## W4As3Te2I3 (Pm)
PBE+D3(BJ) results
electronic DOS in a window of about ±0.4 eV centered on the Fermi energy: 0.482 states/eV per atom

## Pb2ZrHfO6 (P4mm)
MACE-MPA-0 (machine-learned potential) results
lowest q = 0 optical phonon frequency ν_opt (minus sign if imaginary): -57.25 cm⁻¹

## TaTe2 (P6_3/mmc)
PBE+D3(BJ) results
volume per atom: 25.3 Å³ per atom
expt.: TaTe2 (C2/m): volume = 26.32 Å³/atom (diffraction)

## PbSn3S4 (R-3m)
PBE results
volume per atom: 25.5 Å³ per atom

## HfO2 (Pbcn)
PET-OMAD-S (machine-learned potential) results
E − E(Pa-3): -109.7 meV/atom

## Ti3VO8 (C222), under uniaxial strain of -1% in the [100] direction
PBEsol results
magnetic moment per atom: 0.08 μ_B/atom

## Ta2Mo2GeSi7 (Imm2)
PET-OMat-S (machine-learned potential) results
volume per atom: 14.4 Å³ per atom

## SnGeSi2O8 (Immm), pressurized to 6 GPa
mBJ results
electron effective mass m*: 0.38 m_e